Compound & Symmetry & Case & Functional & Remark & Result & experimental value \\
\hline
In$_{3}$Li & Pm$\bar{3}$m, #221 & - & r2SCAN & - & lattice constant a 4.511 Å & - \\
rutile GeO$_{2}$(100) surface & - & thickness t = 8.8 Å & LDA & - & ionization potential 8.73 eV & - \\
SnPS3 & Pc & - & r2SCAN & - & lattice constant a 6.598 Å; lattice constant b 7.580 Å; lattice constant c 11.85 Å & a = 6.523 Å (293 K, X-ray powder diffraction, on the paper's own axes) \\
tetragonal SnP(110) surface & - & thickness t = 13.5 Å & WC & doubtful & density of states within about 0.2 eV of the Fermi level 0.417 states/eV per atom & - \\
Sc$_{2}$LuYO$_{6}$ & R3, #146 & - & SevenNet-0 (machine-learned potential) & - & energy of formation -3.53 eV per atom & - \\
BiSrTe$_{2}$F & - & neutral Te$_{\mathrm{Bi}}$ in a sheet, relative to the pure elements, supercell of 20 atoms & PBEsol & doubtful: the k-mesh, or the interpolation on it, may be too coarse & defect formation energy 1.10 eV & - \\
NbZr$_{3}$HfC$_{3}$N$_{2}$ & Imm2, #44 & - & r2SCAN & - & density of states within about 0.4 eV of the Fermi level 0.263 states/eV per atom; energy of mixing from Hf4NbC3N2 and Zr4NbC3N2 in the Imm2 structure 1.399 meV/atom & - \\
Hg$_{2}$SeTe(11$\bar{2}$0) surface & P3m1, #156 & thickness t = 8.9 Å & PBEsol & - & surface energy 0.12 J/m² & - \\
YLaGeI$_{2}$ & R3m, #160 & - & PBE+D3(BJ) & without LO-TO splitting & top optical phonon 201 cm⁻¹ & - \\
RuCuAl & F-43m & Ga substituting for Al, 1 in 8 & r2SCAN & - & lattice constant a 5.629 Å; mean distance from the doped site to its 4 nearest neighbours 2.432 Å; change in volume per atom -0.013 % & - \\
InTe & P6$_{3}$/mmc, #194 & - & PET-OMat-S+D3(BJ) (machine-learned potential) & - & volume 35.4 Å³ per atom & InTe (Fm-3m): volume = 29.22 Å³/atom (diffraction) \\
GaInSSe & R3m, #160 & ultrathin sheet, 2-layer slab & LDA & doubtful & ionization potential 5.92 eV & - \\
CsCl-type LiAg & Pm-3m & (110) surface, 6.7 Å film & PBE & - & work function 3.62 eV & - \\
W$_{2}$TaN$_{3}$ & R32, #155 & - & PBEsol & - & energy of formation -0.66 eV per atom & - \\
Ta$_{2}$O$_{5}$(010) surface & Pmmn, #59 & thickness t = 6.5 Å & PET-OMAD-S (machine-learned potential) & - & surface energy 0.78 J/m² & - \\
tetrataenite (FeNi) & - & (110) surface plane, thickness t = 10.7 Å & PBEsol & doubtful: it includes the strain energy of another functional's geometry & surface energy 2.75 J/m² & - \\